Simulation summary

We ran r²SCAN+rVV10 on CrGeTe<sub>3</sub> (chromium germanium telluride) in No. 148 and found that its magnetic moment per atom is 0.60 μB/atom. When it is measured, the saturation moment per atom is 0.6 μB (layered van der Waals honeycomb, single crystal, 2 K, isothermal magnetization).

We ran DFT-r2SCAN on Zr<sub>2</sub>NiN in No. 63 and found that its magnetic moment per atom is 0.00 μB/atom.

When Tl<sub>2</sub>CdSe<sub>4</sub> in No. 82 is calculated with r²SCAN+rVV10, the magnetic moment per atom is 0.00 μB/atom.

We ran DFT-PBE on CaZn<sub>4</sub>Al<sub>8</sub> in No. 139 and found that its magnetic moment per atom is 0.00 μB/atom.

When Tl<sub>2</sub>Sn<sub>2</sub>Po<sub>3</sub> in No. 166 is calculated with vdW-DF-cx, the magnetic moment per atom is 0.00 μB/atom.

When Ba<sub>2</sub>AlSi<sub>3</sub> in No. 187 is calculated with DFT-r2SCAN, the magnetic moment per atom is 0.00 μB/atom.

When Mg2PtAl in P63/mmc is calculated with DFT-r2SCAN, the magnetic moment per atom is 0.00 μB/atom.

When AgHgGaTe3 in C2221 is calculated with HSE06+D3, the magnetic moment per atom is 0.00 μB/atom.

When MgHgP4 in Pc is calculated with r²SCAN+rVV10, the magnetic moment per atom is 0.00 μB/atom.

We ran DFT-r2SCAN on KAsS2 in C2/c and found that its magnetic moment per atom is 0.00 μB/atom.

When Li<sub>5</sub>S<sub>2</sub>Cl in No. 44 is calculated with DFT-r2SCAN, the magnetic moment per atom is 0.00 μB/atom.

We ran DFT-PBEsol on Pb2CdAuO6 in Cmmm and found that its magnetic moment per atom is 0.00 μB/atom.

When AuLi₃Te₂ in Ibam, orthorhombic is calculated with r²SCAN+rVV10, the magnetic moment per atom is 0.00 μB/atom.

We ran DFT-r2SCAN on Ni<sub>2</sub>Po<sub>2</sub>Cl in No. 139 (remark: the magnetic order is undecided) and found that its magnetic moment per atom is 0.00 μB/atom.

When RbNaZnTe<sub>2</sub> in No. 15 is calculated with r²SCAN+rVV10, the magnetic moment per atom is 0.00 μB/atom.

When ThMn<sub>2</sub>Al<sub>3</sub> in No. 191 is calculated with DFT-r2SCAN, the magnetic moment per atom is 1.12 μB/atom.

When columbite calcium metaniobate is calculated with DFT-r2SCAN, the magnetic moment per atom is 0.00 μB/atom.

We ran r²SCAN+rVV10 on Cs2PdSe2 in Cmc21 and found that its magnetic moment per atom is 0.00 μB/atom.

We ran DFT-HSE06 on TlAsO<sub>4</sub> (thallium(III) arsenate) in No. 82 and found that its magnetic moment per atom is 0.00 μB/atom.

When Hg<sub>4</sub>Nb<sub>3</sub>S<sub>6</sub> in No. 189 is calculated with r²SCAN+rVV10, the magnetic moment per atom is 0.00 μB/atom.

When Ca<sub>2</sub>ZnGa<sub>2</sub>Si in No. 187 is calculated with DFT-r2SCAN, the magnetic moment per atom is 0.00 μB/atom.

When Li2PtH4 in P4/mmm is calculated with r²SCAN+rVV10, the magnetic moment per atom is 0.00 μB/atom.

When TlCuBe<sub>2</sub>Te<sub>4</sub> in No. 82 is calculated with DFT-r2SCAN, the magnetic moment per atom is 0.00 μB/atom.

When PtAlSi in No. 216 is calculated with DFT-r2SCAN, the magnetic moment per atom is 0.00 μB/atom.

When CaLaO(BO<sub>3</sub>) in No. 189 is calculated with DFT-r2SCAN, the magnetic moment per atom is 0.00 μB/atom.

When Ba(N<sub>3</sub>)<sub>2</sub> (barium azide) in No. 11 is calculated with DFT-HSE06, the magnetic moment per atom is 0.00 μB/atom.

When Y<sub>2</sub>OsBr<sub>2</sub> in No. 166 is calculated with rev-vdW-DF2, the magnetic moment per atom is 0.00 μB/atom.

When Li<sub>3</sub>Ge in No. 225 is calculated with DFT-r2SCAN, the magnetic moment per atom is 0.00 μB/atom.

When (NO)(ClF<sub>4</sub>) in No. 108 is calculated with HSE06+D3, the magnetic moment per atom is 0.00 μB/atom.

When Li<sub>3</sub>MgSn<sub>4</sub> in No. 123 is calculated with DFT-PBEsol, the magnetic moment per atom is 0.00 μB/atom.

We ran optB86b-vdW on NH<sub>4</sub>(Cl<sub>2</sub>)<sub>2</sub>Cl in No. 121 and found that its magnetic moment per atom is 0.00 μB/atom.

We ran r²SCAN+rVV10 on ordered Na<sub>1.5</sub>Li<sub>0.5</sub>F in No. 166 and found that its magnetic moment per atom is 0.00 μB/atom.